isotropic Eliashberg theory in r2SCAN predicts that cubic ScAu2Al intermetallic (space group Fm-3m) has a superconducting critical temperature T_c (isotropic Migdal–Eliashberg, r2SCAN) of 5.0 K. As measured, it has a superconducting temperature of 4.95 K (from the heat capacity, on a polycrystal).
r²SCAN predicts that tetragonal SrMg4Sn4 intermetallic (space group P4/mmm) has a mean atomic volume of 26.1 Å^3/atom.
r2SCAN+rVV10 predicts that monoclinic Pd5IrTe4 (palladium iridium telluride) (space group C2) has a mean atomic volume of 20.9 Å^3/atom.
r²SCAN gives TbHo2BiO3 (space group C2/m) (remark: 4f moments left out) a magnetization M of 0.00 Bohr magnetons per atom.
phonons alone in r2SCAN, at 300 K predicts that YCuZn (space group Imm2) has an electron MFP at room temperature from r²SCAN of 3.9 nm.
a learned potential, which relaxed it where DFT didn't gives orthorhombic GeLi2Te2 (space group Pmn2_1) a relaxed volume (MLIP only) of 23.19 Å^3/atom, a ΔE_f (MLIP-only relaxation) of -0.683 eV per atom and an energy above hull after MLIP-only relaxation of 76 meV atom⁻¹.
HSE predicts that hexagonal RbSnSb (rubidium tin antimonide) (space group P6_3mc) has a computed direct gap E_g^dir of 0.69 eV.
r²SCAN predicts that monoclinic Be2N5Na3 (space group P2_1) has a crystal density of 2.00 g cm⁻³ and a cohesion energy of 3.91 eV per atom.
r2SCAN+D4 predicts that rhombohedral Cl3GeH3O (space group R3) has a mean atomic volume of 20.6 Å^3/atom.
r²SCAN gives AgC4N3 (space group Fdd2) a crystal density of 2.51 g cm⁻³, an energy relative to the most stable decomposition products of 515 meV atom⁻¹ and a cohesion energy of 5.45 eV per atom.
r²SCAN predicts that RbCo2P2 (space group I4/mmm) has a mean atomic volume of 18.5 Å^3/atom.
r2SCAN+rVV10 gives monoclinic O5TeW (space group P2_1) an enthalpy of formation of -1.79 eV per atom.
at 0 K, r2SCAN predicts that CsTaMoO6 (space group Cc) has a max. clamped EO coefficient r_ij of 32.86 pm/V, a constant-strain EO figure of merit n³r in the most favorable direction of 331.2 pm/V and a max. n³r^S/ε (ε parallel to the field) of 7.59 pm/V.
r2SCAN+rVV10, averaged at 300 K gives orthorhombic Au2BaGeS4 (space group I222) an average hole effective mass of 0.51 m0.
GGA-PBEsol predicts that rock salt SbSc (space group Fm-3m) has a resistivity of a square wire of width 8 nm at room temperature of 47.0 micro-ohm cm.
r²SCAN predicts that cubic MgPtGe (magnesium platinum germanide) (space group F-43m) has a flat-surface solar absorptance of 25 %, a plasmonic figure of merit −ε′/ε″ at 633 nm of 2.56, a R at 633 nm of 83 % and a daylight transmittance at a film thickness of 10 nm of 58 %.
r2SCAN+rVV10 gives Cs2K8U5O20 (space group I4/mmm) a wavenumber of the softest optical phonon of 15 1/cm, a frequency of the highest optical mode at the Γ point (LO–TO splitting included) of 787 1/cm and a frequency ω for in-phase motion of potassium and its periodic copies of 130 1/cm.
GGA-PBEsol predicts that YScP (space group Pnma) (wavelength: 633, thickness: 10) has a CIELAB b* of -5, a chroma in the L*a*b* color space of 5, a flat-surface solar absorptance of 53 %, a daylight transmittance at a film thickness of 10 nm of 38 %, a width of the hyperbolic energy window of 0.00 eV and a reflectivity difference ΔR between polarisations at λ = 633 nm of 2 points.
r2SCAN, for the best-conducting or the mean polarisation gives cubic Li2NiGe (lithium nickel germanide) (space group F-43m) an E_pl of the lowest plasmon mode (best-conducting or average polarization) of 15.30 eV.
derived from HSE06 and from r2SCAN's bands fitted to HSE06's (with spin-orbit coupling) gives gamma-N5P3 (space group Imm2) a computed E_g (with SOC) of 4.14 eV. Experimentally, N5P3 (amorphous) has an optical gap of 5.1 eV (film, approximate value).
r2SCAN+D4 gives HfSe2 (space group R-3m) a magnetization M of 0.00 Bohr magnetons per atom.
HSE predicts that hexagonal O3TeTl2 (space group P6_3) has a computed direct gap E_g^dir of 3.83 eV and a crystal density of 6.24 g cm⁻³.
r2SCAN's bands with HSE06's correction to the gap (with spin-orbit coupling) gives rhombohedral TlSmSe2 (thallium samarium selenide) (space group R-3m) (temperature: 300, carriers: holes, doping: 19) (remark: 4f levels left out) a computed E_g (with SOC) of 1.64 eV.
r2SCAN+rVV10 gives monoclinic RbAuBr3 (rubidium gold bromide) (space group C2/m) a mean atomic volume of 32.4 Å^3/atom. In the lab, RbAuBr3 (C2/m) shows a volume of 33.93 Å³/atom (diffraction).
r²SCAN gives rhombohedral Na3TlF6 (sodium thallium fluoride) (space group R3) a crystal density of 4.50 g cm⁻³ and a cohesion energy of 3.67 eV per atom.
G₀W₀@r2SCAN (with r2SCAN's spin-orbit coupling added) predicts that rhombohedral KLaTe2 (potassium lanthanum telluride) (space group R-3m) has a minimum vertical band gap from one-shot GW with spin-orbit coupling of 3.20 eV and a computed energy of the minimum direct gap above E_g in G₀W₀ with SO coupling of 0.71 eV.
r2SCAN with independent particles and r2SCAN's gap, where absorption reaches 1 per μm gives rhombohedral As2HNa5 (space group R3m) an absorption onset (α = 1 μm⁻¹) of 1.00 eV.
HSE predicts that hexagonal LiSr2AgAs2 (lithium strontium silver arsenide) (space group P-6m2) has a computed bandgap of 1.01 eV.
r2SCAN+rVV10 predicts that monoclinic CsTlI3 (cesium thallium iodide) (space group Cm) has an enthalpy of formation of -0.94 eV per atom.
HSE gives rhombohedral AsBa2Br (space group R-3m) a computed bandgap of 1.74 eV.
r²SCAN predicts that orthorhombic TiMnAs (titanium manganese arsenide) (space group Pnma) has a maximum magnetic moment on an individual atom of 2.83 μB, a magnetisation μ_0M of 0.55 T, a Fermi-level spin polarization magnitude of 49 % and an energy by which FM order is favored over the best competing order of 29 meV per magnetic atom.
r²SCAN predicts that La6MgSn (space group Fm-3m) has a computed bandgap of 0.00 eV.